We ran Stillinger-Weber (force field) on ordered Cd₀.₆₂₅Hg₀.₁₂₅Zn₀.₂₅Se (P3m1) and found that its volume is 26.4 A^3/atom.
When Mo3ReS8 (Imm2) is calculated with GFN1-xTB (tight binding) (remark: doubtful: it relaxed to a cell whose proportions differ from the given one's by over 8%), the volume is 17.7 A^3/atom.
When Ag2I3 (R-3c) (at 1.5 GPa) is calculated with rSCAN, the average DOS within approximately ±0.2 eV of the Fermi level is 1.011 states/eV per atom.
We ran DFT-PBE on Li₂NbBiO₆ (R3) and found that its electron band mass is 0.65 m₀.
We ran revPBE on a two-dimensional (2D) nanosheet of YCI (+1.2% in-plane biaxial strain) and found that its calculated E_g is 0.00 eV.
We ran DFT-PBEsol on ScNaSn (F-43m) and found that its average DOS within approximately ±0.2 eV of the Fermi level is 0.234 states/eV per atom and its ⟨v_F⟩ is 4.340 10⁵ m/s.
We ran DFT-PBEsol on Ru5Cu2Al3 (P2/m) (at 5 GPa) and found that its maximum distance from Ru to its first-shell neighbors is 2.960 Å and its volume strain ε_V is -2.071 %.
When wurtzite Si₀.₅Ge₀.₅ is calculated with DFT-PBEsol, the shear modulus (VRH average) is 55.95 GPa, the modulus of elasticity (Hill average) is 136.7 GPa and the total energy with respect to the Pmma structure is 20.80 meV atom⁻¹.
When LiCo₅O₈ (Pmna) is calculated with PBE+U, the net magnetization is 0.00 Bohr magnetons per atom.
When Ba2SnTiO6 (Fm-3m) is calculated with DFT-PBE, the density ρ is 6.427 g/cm3, the mean nearest-neighbour distance is 2.193 Å, the cell length a is 8.219 Å and the closest interatomic contact involving tin is 2.108 Å.
When CoAl2O4 (Fd-3m) (-3.6% uniaxial strain along [110]) is calculated with DFT (LDA) (remark: doubtful), the m_h* (harmonic average over directions) is 3.928 m₀.
When ordered Hf₀.₅Zr₀.₅O₂ (I4₁/a) is calculated with DFT-PBE, the formation energy is -3.42 eV/atom.
When ordered Mg₀.₅Zn₀.₅O (R3̄m) is calculated with DFT-PBE (remark: doubtful: it includes the strain energy of another functional's geometry), the total energy with respect to the Pmm2 structure is 25.42 meV atom⁻¹.
We ran WC on nickel monoxide (NiO) (R3̄m) ((112̄0)-plane biaxial strain: +2.4%) and found that its highest spin moment of any atom is 1.303 μB. Experiment gives unstrained NiO (rhombohedral, R-3m) an ordered moment of 2 μB (for Ni, neutron diffraction).
When Al₃PAsSb (Cm) is calculated with DFT-PBEsol (remark: doubtful), the ⟨ε_∞⟩ is 10.19.
We ran SevenNet-l3i5 (machine-learned potential) on copper(I) gallium oxide (CuGaO₂) (P3m1) and found that its B_0 is 114 GPa. Measurements on CuGaO2 (delafossite, R-3m) find a bulk modulus of 202 GPa (powder).
When TaSi₇C₈ (P3m1) is calculated with PET-OMat-S (machine-learned potential), the shear modulus (VRH average) is 128.4 GPa, the modulus of elasticity (Hill average) is 318.5 GPa, the second-order elastic constant C11 is 429.6 GPa, the second-order elastic constant C12 is 91.80 GPa, the second-order elastic constant C13 is 81.88 GPa and the second-order elastic constant C33 is 470.4 GPa.
When W2SSe3 (P3m1) (-1% uniaxial strain along [1-100]) is calculated with PBE+D3(BJ), the volume is 19.1 A^3/atom.
When stishovite (silicon dioxide) is calculated with HSEsol, the calculated E_g is 7.46 eV. Experiment gives SiO2 (P42/mnm) an optical gap of 8.75 eV (single crystal, 290 K, optical absorption threshold).
We ran PBE+D3(BJ) on Bi2Te3 (R-3m) (+1.5% biaxial strain in the (0001) plane, other dimensions held) (remark: doubtful: the gap is so narrow that the bands may be inverted) and found that its m_h* (harmonic average over directions) is 0.066 m₀. Experiment gives unstrained Bi2Te3 (R-3m) a hole mass of 0.21 m_e (300 K).
We ran DFT-PBEsol on NaBi (P4/mmm) and found that its cell length a is 3.364 Å, its length of lattice vector c is 4.897 Å, its density ρ is 6.953 g/cm3 and its mean nearest-neighbour distance is 3.364 Å. In the lab, it shows a = 3.46, c = 4.8 Å (L1_0) and a density of 6.65 g/cm³ (X-ray).
We ran PET-OMat-S (machine-learned potential) on CoNiSi₂ (Pmn2₁) and found that its volume is 11.9 A^3/atom.
We ran DFT-HSE06 on half-Heusler YNiBi and found that its calculated minimum direct band gap is 1.479 eV.
We ran MACE-MPA-0 (machine-learned potential) on HfTiNi2Si4 (Pm) (remark: without LO-TO splitting) and found that its ω_max(Γ) is 331 cm^-1.
We ran DFT (LDA) on a two-dimensional (2D) nanosheet of W₂VS₅Se (remark: doubtful) and found that its WF is 5.96 eV.
We ran DFT-HSE06 on ordered CsSn₀.₅Ge₀.₅I₃ (P4/m) (-3% [001] uniaxial strain) (remark: doubtful: it includes the strain energy of another functional's geometry) and found that its total energy per atom referenced to zero strain is 14.24 meV atom⁻¹.
We ran HSE06@PBE on GeZrO₃ (P4mm) and found that its calculated minimum direct band gap is 3.560 eV.
When wurtzite boron monophosphide is calculated with PET-OMAD-S (machine-learned potential), the formation energy is -0.43 eV/atom. Experiment gives BP (cubic, F-43m) a formation enthalpy of -27.6 kcal/mol (298 K).
We ran Stillinger-Weber (force field) on Cd₃Zn₃Se₂Te₄ (P3m1) ([11̄00] axis strained by +3%, remaining dimensions unchanged) and found that its total energy per atom referenced to zero strain is 6.747 meV atom⁻¹ and its stress along the uniaxial loading direction (positive for tension) is 2.501 GPa.
When Si₃CGe₂ (P3m1) (under 4 GPa) is calculated with SevenNet-0 (machine-learned potential), the volume is 16.5 A^3/atom.
When PbHgS₂ (R3m) is calculated with HSE06@PBE, the calculated minimum direct band gap is 1.785 eV.
We ran GFN1-xTB (tight binding) on Mo2SSe3 (P3m1) (+0.75% biaxial strain in the (0001) plane) (remark: doubtful: it relaxed to a cell whose proportions differ from the given one's by over 8%) and found that its total energy per atom referenced to zero strain is 1.017 meV atom⁻¹ and its ⟨σ_∥⟩ (tension positive) is 1.129 GPa.